Computed values

With PBE0@PBE, we obtain for NaSbF6 (space group Fm-3m, no. 225) (+1.6% uniaxial strain along [110], other dimensions held) a calculated E_g of 8.19 eV.
With HSE06@PBE, we obtain for CuPt-ordered GaP0.5As0.5 (space group R3m, no. 160) (+1.5% uniaxial strain along [11-20], other dimensions held) a calculated E_g of 1.35 eV. When unstrained GaP0.5As0.5 (alloy, F-43m) is measured, the band gap is 2.0 eV (300 K).
With r²SCAN0, we obtain for half-Heusler ZrCoBi a calculated E_g of 2.12 eV.
Calculations on Tl2CdSnTe4 (space group I-42m, no. 121) (-0.75% uniaxial strain along [110]) with PBE0@PBE yield a calculated E_g of 1.51 eV.
Calculations on MgCd2Zn2Te5 (space group Imm2) (-1% biaxial strain in the (001) plane) with DFT (PBEsol) yield a calculated E_g of 1.06 eV.
Calculations on Nb3WO8 (space group Immm, no. 71) with DFT (PBE) yield a calculated E_g of 0.00 eV.
With revPBE, we obtain for Tl2NiSnTe4 (space group I-42m, no. 121) a calculated E_g of 0.00 eV.
Calculations on Pb3Hf2TiO9 (space group P4/mmm, no. 123) (at 8 GPa) with r²SCANh yield a calculated E_g of 2.78 eV.
Calculations on rock-salt SnTe (space group Fm-3m) (at 1.5 GPa) with PBE0 (remark: doubtful: the cells may be in different spin or electronic states, so their differences needn't come from the stated change) yield a calculated E_g of 0.57 eV. Measurements on SnTe (Fm-3m) at ambient pressure find a band gap of 0.18 eV.
With DFT (PBEsol), we obtain for Zr2SSe2Te (space group P3m1) (+2% uniaxial strain along [1-100]) a calculated E_g of 0.00 eV.
Calculations on Ti2PdSi3 (space group C222, no. 21) with DFT (LDA) yield a calculated E_g of 0.00 eV.
With HSE06@PBE, we obtain for K2SeBr6 (space group Fm-3m, no. 225) (-2% uniaxial strain along [111]) a calculated E_g of 2.39 eV.
Calculations on Rb2Pd3Te4 (space group Fddd, no. 70) with hybrid DFT (HSE06) yield a calculated E_g of 1.24 eV.
Calculations on Sn2Ge2SSe3 (space group Pm, no. 6) (at 1.5 GPa) with GW (G0W0 from PBE) yield a calculated E_g of 0.58 eV.
Calculations on FeSi-type RuSi (space group P213, no. 198) (+3.6% biaxial strain in the (001) plane) with DFT (LDA) yield a calculated E_g of 0.00 eV. As measured, unstrained RuSi (P213) has a band gap of 0.26 eV (electrical transport).
With PBE0, we obtain for W3MoSe8 (space group Pmm2) (at 6 GPa) a calculated E_g of 1.64 eV.
With DFT (PBEsol), we obtain for Zn2Sb2O5 (space group P-3m1, no. 164) (on the lattice of Cd2Sb2O5) a calculated E_g of 0.00 eV.
With DFT (PBEsol), we obtain for NaLaTa2O6 (space group P4/mmm, no. 123) a calculated E_g of 0.00 eV.
Calculations on KMgAs (space group P4/nmm) with HSE06@PBE yield a calculated E_g of 1.78 eV.
Calculations on In4Al2P3Sb3 (space group Cm, no. 8) (+1.2% uniaxial strain along [100]) with DFT (r2SCAN) yield a calculated E_g of 0.26 eV.
Calculations on 2H-SiC (space group P63mc, no. 186) (+1% biaxial strain in the (0001) plane, other dimensions held) with PBE0@PBE yield a calculated E_g of 3.97 eV. Measurements on unstrained SiC (2H, P63mc) find a band gap of 3.3 eV (298 K, indirect, approximate).
Calculations on Nb2WMo2 (space group I4/mmm) (-4.5% uniaxial strain along [100], other dimensions held) with DFT (PBEsol) yield a calculated E_g of 0.00 eV.
With HSE06@PBE, we obtain for GaAlB2N4 (space group Cm, no. 8) (+2.4% biaxial strain in the (001) plane) a calculated E_g of 5.32 eV.
With DFT (PBE), we obtain for CoCu2Al (space group R-3m) a calculated E_g of 0.00 eV.
With HSE06@PBE, we obtain for α-LiAlO2 (space group R-3m, no. 166) (at 3 GPa) a calculated E_g of 8.23 eV.
With HSE06@PBE, we obtain for Cd3Pb2Se4Te (space group Cm, no. 8) a calculated E_g of 1.59 eV.
With DFT (r2SCAN), we obtain for In2AgZn (space group Fm-3m, no. 225) a calculated E_g of 0.00 eV.
With DFT (LDA), we obtain for Fe4CoMn2Ni (space group R3m, no. 160) a calculated E_g of 0.00 eV.
With hybrid DFT (HSE06), we obtain for ScInAl2O6 (space group Cm, no. 8) a calculated E_g of 5.19 eV.
With vdW-DF-cx, we obtain for TaIr3 (space group Pm-3m, no. 221) (on the lattice of FeIr3) a calculated E_g of 0.00 eV.
With PBEsol0, we obtain for BaSrZr2O6 (space group Pmm2) a calculated E_g of 5.50 eV.
With DFT (r2SCAN), we obtain for R8 Si (space group R-3, no. 148) (at 7.5 GPa) a calculated E_g of 0.00 eV. As measured, Si (Fd-3m) at ambient pressure has a band gap of 1.11 eV (300 K).